Computed values

Ti13Nb3N16 (Pm-3m, cubic); r²SCAN; mean atomic volume: 10 Å3/atom
Mg6Ta10C15 (Im-3m); r²SCAN (remark: the magnetic order is undecided); net magnetic moment μ: 0.0 Bohr magnetons per atom
Ti7WN8 (P-43m, cubic); r²SCAN; enthalpy of formation: -1.7 eV per atom
AgBr (P6_3/mmc, hexagonal); rev-vdW-DF2; calculated band-gap energy: 1.0 eV; vs lab value: AgBr (Fm-3m): band gap 2.68 eV (4.2 K, analysis of the indirect optical absorption edge)
TaV2Ge2C2 (P-3m1, trigonal); PBEsol; mass density: 8.55 g/cc; decomposition energy (negative if stable): 52 meV atom⁻¹; N(E_F): 0.69 per eV per atom
CaHgCdF6 (P-6); r2SCAN+rVV10; enthalpy of formation: -2.8 eV per atom
MgZnO2 (R-3m, rhombohedral); HSEsol; calculated band-gap energy: 4.6 eV; vs lab value: MgZnO2 (alloy, P63mc): band gap 4.5 eV (film)
Sr5LaV2O7N3 (P2_1, monoclinic); r²SCAN; shear modulus: 41 GPa; Young's modulus of elasticity: 100 GPa
La2TaRu3 (R-3m, rhombohedral); r2SCAN+rVV10; mean atomic volume: 20 Å3/atom
Ir3AuSn4 (P21/c); r²SCAN; net magnetic moment μ: 0.0 Bohr magnetons per atom
ZrSb2 (P4/nmm, tetragonal); r2SCAN+rVV10; mass density: 7.16 g/cc; cohesive energy: 4.33 eV per atom; N(E_F): 0.508 per eV per atom
Ca3MoO6 (R-3, rhombohedral); r²SCAN; energy of the self-trapped electron level below the conduction band edge: 1.45 eV; self-trapping energy of the electron polaron: 0.60 eV; self-trapping energy E_ST of an electron polaron on a metal or metalloid atom: 0.60 eV
Ta3NbMn4Co8Sb8 (C2, monoclinic); r²SCAN; mass density: 9.31 g/cc; decomposition energy (negative if stable): 0 meV atom⁻¹
KErSi2O6 (C2/c, monoclinic); r²SCAN (remark: 4f levels left out); calculated band-gap energy: 5.8 eV
Ti4TaC4 (I4/m, tetragonal); r²SCAN; bulk modulus K: 227 GPa
Ti2FeCo3Si2 (Pn-3m, cubic); r²SCAN; maximum on-site magnetic moment: 1.04 μ_B; magnetic polarization J: 0.38 T; absolute value of the spin polarization at E_F: 100 %; energy of the lowest non-ferromagnetic order relative to the ferromagnetic state: 49 meV per magnetic atom
rock-salt ZrC (Fm-3m); r2SCAN+rVV10; mean atomic volume: 13 Å3/atom; vs lab value: volume 12.98 Å³/atom (298 K, diffraction)
BaAc7Sb5Te2Se (P4/mmm, tetragonal); r2SCAN+rVV10, for its lowest face; specific surface energy: 0.48 J/m2; WF: 1.93 eV
GdTaO4 (P2/c, monoclinic); HSE06 (remark: the magnetic order is undecided); net magnetic moment μ: 0.0 Bohr magnetons per atom; vs lab value: GdTaO4 (C2/c): saturation moment per atom 1.147 μB (powder, saturating magnetisation at 2 K and 9 T)
A15 Mo3Ge (Pm-3n), (221) surface; r²SCAN; vacuum work function: 4.2 eV
Ru8GeSi7 (Pm-3m, cubic); r²SCAN; enthalpy of formation: -0.6 eV per atom
TlLa2O2 (I4/mmm, tetragonal); r²SCAN; mass density: 7.22 g/cc; decomposition energy (negative if stable): -23 meV atom⁻¹; cohesive energy: 5.79 eV per atom
BaSr2Sc6Zr6Sb6S3 (Pmmn, orthorhombic); r²SCAN (remark: the magnetic order is undecided); net magnetic moment μ: 0.0 Bohr magnetons per atom
Sr3Pt2Sb2IF (R3m, rhombohedral); r2SCAN+rVV10; shear modulus: 12 GPa; Young's modulus of elasticity: 33 GPa
(010)-oriented BaSrRh4As4 surface (Cmmm, orthorhombic); RPBE; C adsorption energy (RPBE): 3.52 eV; ΔE_CH3* (RPBE): 0.49 eV; RPBE-calculated ΔE_ads(C) − ΔE_ads(CH3): 3.03 eV
(110)-oriented Sc2CoGa surface (P4/mmm, tetragonal); r²SCAN (remark: on (110), next to Co and Sc); energy of dissociatively adsorbed CH4 with adjacent fragments, using the r²SCAN functional: -1.50 eV
Ba2In2Si3O10S (Pca2_1, orthorhombic); r²SCAN; enthalpy of formation: -2.7 eV per atom
Sr6HfO8 (Fm-3m, cubic); r²SCAN; mass density: 5.31 g/cc; decomposition energy (negative if stable): 24 meV atom⁻¹; cohesive energy: 5.83 eV per atom
Li3DyAs2 (P-3m1, trigonal); r²SCAN; shear modulus: 51 GPa; Young's modulus of elasticity: 119 GPa
(10-10)-oriented Cd(OH)F surface (P6_3mc, hexagonal); band alignment in G0W0 (on r2SCAN's bands) (remark: a learned potential puts a cut that couldn't be used 0.06 J/m² lower; the crystal distorts in a learned potential); quasiparticle ionisation energy (IE) from G_0W_0: 8.51 eV; depth of the G0W0 quasiparticle conduction band edge below the vacuum level: 3.55 eV
Ti3WGe4Sb4 (P4/nmm); r²SCAN; enthalpy of formation: -0.3 eV per atom
(01-12)-oriented Ca2PbZrO6 surface (R3, rhombohedral); r²SCAN; surface energy γ: 1.1 J/m2